compound & space group & case & theory & volume [Å³ per atom] & experiment \\
\hline
Na$_{2}$Hg$_{2}$O$_{2}$(O$_{2}$) & P-1, no. 2 & - & r²SCAN & 14.9 & - \\
YThFe2Rh2GeSi3 & P4mm & - & r²SCAN & 16.8 & - \\
PtGaTaTe$_{5}$ & P2$_{1}$/m, no. 11 & no spin & r²SCAN+rVV10 & 27.3 & - \\
BaTiO & P2, no. 3 & - & r²SCAN & 30.2 & - \\
Sr$_{2}$YAlO$_{5}$ & C2/m, no. 12 & - & r²SCAN+rVV10 & 12.9 & - \\
BiGaO$_{3}$ & Cmcm, no. 63 & - & r²SCAN & 11.9 & - \\
MnFe$_{6}$H & I4/mmm, no. 139 & - & r²SCAN & 10.8 & - \\
FeSe & I-4m2, no. 119 & - & r²SCAN+rVV10 & 22.1 & FeSe (P4/nmm): volume 19.65 Å³/atom (293 K, diffraction) \\
Cs2CoN & I4/mcm & - & r²SCAN & 36.2 & - \\
IrBiSb & P21/c & - & r²SCAN & 23.7 & - \\
Ba$_{4}$PtIr$_{2}$O$_{12}$ & C2/m, no. 12 & - & r²SCAN & 13.9 & - \\
K$_{2}$SnO$_{3}$ & Pnma, no. 62 & - & HSE & 17.6 & volume 17.66 Å³/atom (diffraction) \\
VPd2 & C2/c & - & r²SCAN & 14.5 & VPd2 (Immm): volume 14.18 Å³/atom (diffraction) \\
V$_{2}$CrH$_{6}$ & Immm, no. 71 & - & r²SCAN & 6.5 & - \\
GeSeS & C2/m, no. 12 & - & r²SCAN+rVV10 & 27.5 & - \\
Sr$_{2}$YBiSe$_{5}$ & P-1, no. 2 & - & r²SCAN & 31.4 & - \\
FeIn2Th4RuAs2O10 & P-4m2 & - & r²SCANh & 16.4 & - \\
FeSbO$_{3}$ & R3m, no. 160 & - & r²SCAN+U+rVV10 & 13.0 & - \\
Mn$_{2}$MoO$_{5}$ & I4$_{1}$/amd, no. 141 & - & r²SCAN & 13.8 & - \\
CrV(PO$_{4}$)N & C2, no. 5 & - & r²SCAN & 10.9 & - \\
TcAg$_{2}$Zn & P-3m1, no. 164 & - & r²SCAN & 15.6 & - \\
Ti$_{2}$AuZnSb$_{3}$ & Cm, no. 8 & - & r²SCAN+rVV10 & 20.1 & - \\
BaCu4N2 & R-3m & - & r²SCAN & 16.2 & - \\
CaCuO$_{2}$ & C2/m, no. 12 & - & HSE & 11.8 & - \\